β-GaInO3, under uniaxial strain of -0.5% in the [010] direction by HSE06@PBE => calculated electronic band gap 3.38 eV; vs expt.: unstrained GaInO3 (β-Ga2O3 type, C2/m): band gap 3.3 eV (approximate)
GeSi5N8 (space group R-3m, rhombohedral), at 1.5 GPa by GFN1-xTB (tight binding) => calculated electronic band gap 2.17 eV
indium gallium aluminum phosphide (InGa4AlP6) (space group R3, rhombohedral) by GW (G0W0 from PBEsol) => calculated electronic band gap 2.06 eV
TiHf2CN2 (space group I4mm, tetragonal), +0.5% (001) biaxial strain by DFT (PBEsol) => calculated electronic band gap 0.00 eV
LaTe2I2, nanosheet by DFT (PBEsol) => calculated electronic band gap 1.14 eV
CaBaF2Cl2 (space group P4mm, tetragonal), under uniaxial strain of -1.6% in the [001] direction by DFT-LDA => calculated electronic band gap 4.79 eV
Hf3GeO8 (space group P-43m) by vdW-DF => calculated electronic band gap 4.37 eV
CuCrS2 (space group R3m) by DFT (PBEsol) (remark: doubtful: the gap is so narrow that the bands may be crossed or inverted) => calculated electronic band gap 0.12 eV; vs expt.: CuCrS2 (R3m): band gap 0.83 eV (nanostructure, UV-vis-NIR absorption)
Ga2TeS (space group P-6m2, hexagonal), -0.75% (0001) biaxial strain by HSE06 hybrid DFT => calculated electronic band gap 0.69 eV
cuprite (red copper oxide), +2.4% (001) biaxial strain by DFT-LDA => calculated electronic band gap 0.56 eV; vs expt.: unstrained Cu2O (cuprite, Pn-3m): band gap 2.0 eV
WMoSe2Te2 (space group P3m1), +0.75% uniaxial strain along [11-20] by rev-vdW-DF2 => calculated electronic band gap 0.49 eV
GaIn3Se3S (space group P3m1, trigonal), -1.2% (0001) biaxial strain by HSE06@PBE => calculated electronic band gap 1.30 eV
SnSSe, sheet, +1% biaxial strain in its plane by DFT (PBE) => calculated electronic band gap 0.97 eV
SnSi4C5 (space group R3m, rhombohedral), +1.5% (0001) biaxial strain by DFT-LDA => calculated electronic band gap 1.11 eV
Bi2O2Se (space group I4/mmm) by HSE06 hybrid DFT => calculated electronic band gap 1.16 eV
antimonic oxide (Sb2O5) (space group P21/c, monoclinic), +0.8% (100) biaxial strain by DFT (PBEsol) (remark: doubtful: this method may have relaxed the cell to another structure than the given one) => calculated electronic band gap 0.40 eV; vs expt.: Sb2O5 (phase not stated): band gap 3.0 eV (anodic passive film on the metal)
hafnium titanate (HfTiO4) (space group Pmn21, orthorhombic), under +3.38% shear between [001] and [010] by HSE06 hybrid DFT => calculated electronic band gap 5.03 eV; vs expt.: HfTiO4 (orthorhombic, Pbcn): optical gap 3.42 eV (film, annealed, indirect allowed transition, XPS Hf:Ti 0.38:0.62, optical absorption)
CuPt-ordered Ga2PAs (space group R3m) by DFT (PBEsol) => calculated electronic band gap 0.35 eV; vs expt.: Ga2PAs (alloy, F-43m): band gap 2.0 eV (300 K)
Ga6PAs5 (space group P3m1, trigonal) by HSE06@PBE => calculated electronic band gap 1.06 eV
mercury zinc telluride (Hg2ZnTe3) (space group C2, monoclinic), +2% (001) biaxial strain by DFT-LDA => calculated electronic band gap 0.68 eV
Ga4PAs3 (space group Pmm2, orthorhombic) by TPSS => calculated electronic band gap 0.95 eV; vs expt.: Ga4PAs3 (alloy, F-43m): band gap 1.72 eV (film, photoluminescence)
strontium acetylide-I by mBJ => calculated electronic band gap 3.17 eV
H2ZrMoO6 (space group R-3, rhombohedral) by HSE06@PBE => calculated electronic band gap 3.17 eV
hafnium zirconium nitride (Hf5ZrN6) (space group P4/mmm, tetragonal) by DFT (PBEsol) => calculated electronic band gap 0.00 eV